{"formula": "Rb2CdO2", "sg": "Pbcn", "xc": "r2SCAN", "formation enthalpy [eV atom⁻¹]": -1.25}
{"formula": "BN2S2OF7", "sg": "P2_1/m", "xc": "r²SCAN+D4", "cell volume per atom [Å³ per atom]": 13.1}
{"formula": "ordered Mg0.75Zn0.25S", "sg": "Cmmm", "xc": "r²SCAN+rVV10", "ρ_calc [g/cc]": 3.23, "signed distance to the hull of all other phases (positive above) [meV per atom]": 82, "cohesive energy per atom [eV atom⁻¹]": 3.87}
{"formula": "LiOsMoO6", "sg": "P4_2nm", "xc": "r²SCAN+U", "ρ_calc [g/cc]": 6.63, "signed distance to the hull of all other phases (positive above) [meV per atom]": 47}
{"formula": "SrVHO2", "sg": "P4/mmm", "case": "u: 6.5, double counting: following, kelvin: 600", "xc": "PBEsol+DMFT at 600 K with U = 6.5 eV", "share of the density of states projected onto magnetic ions at the poorer gap edge in dynamical mean-field theory (0 if there is no gap or a wide band sets it) [%]": 0.0}
{"formula": "GaS", "sg": "C2/m", "xc": "HSE06", "calculated smallest direct gap [eV]": 2.78, "experimental value": "GaS (P63/mmc): smallest direct gap 3.05 eV"}
{"formula": "CuScP2Se6", "sg": "P-31c", "xc": "r2SCAN", "cell volume per atom [Å³ per atom]": 24.4}
{"formula": "Ba2Mg3PtZn4", "sg": "Pmm2", "xc": "r2SCAN", "cell volume per atom [Å³ per atom]": 23.9}